Computed values

Compound	Symmetry	Case	Theory	Remark	Result	experiment
orthorhombic NbCuAuAgTe4	P222	-	r2SCAN+SOC	-	CBM effective mass 0.88 m_e	-
Al2SiGeP2	Cm	-	DFT-PBEsol	-	highest phonon frequency at q = 0 for the cell used in the calculation 438.9 cm^-1; mixing energy relative to AlSiP and AlGeP in the R3m structure 17.23 meV/atom	-
orthorhombic GaPt2Ca2	Immm	-	AM05	-	density of states within about 0.2 eV of the Fermi energy 0.423 states/eV per atom	-
orthorhombic Al3NiRu2	Cmmm	-	WC	doubtful: it includes the strain energy of another functional's geometry	E_f -0.7 eV atom⁻¹	-
rhombohedral Sr2AsCl	R-3m	-	vdW-DF2	-	calculated minimum direct band gap 0.935 eV	-
cubic RhTi3	Fm-3m	-	WC	not the ground state	net magnetization 0.4 μB per atom	-
SnGe6Si	R3m	-	LAK	-	calculated minimum direct band gap 0.273 eV	-
rhombohedral HfS2	R-3m	at 1 GPa	evGW0@PBEsol	-	calculated minimum direct band gap 3.171 eV	-
orthorhombic SnTe	Cmc21	-	r2SCAN+rVV10	-	volume 32 Å3/atom	SnTe (Fm-3m): volume 31.55 Å³/atom (diffraction)
rhombohedral PbZnF6	R-3	+3% uniaxial strain along [1-100], other dimensions held	PBE0+SOC	-	lowest zone-centre optic mode frequency (negative when imaginary) 78.40 cm^-1	-
Ga5Al2P3Sb4	R3m	+3% biaxial strain in the (0001) plane	DFT-r2SCAN	-	cell length a 4.266 Å; c-axis length 70.15 Å; ρ 4.427 g/cm^3; avg. NN distance rNN 2.507 Å; minimum first-shell distance around Ga 2.376 Å; longest Ga bond length in the first coordination shell 2.656 Å	-
cubic SnSrBa	F-43m	-	MS2	-	volume 46 Å3/atom	-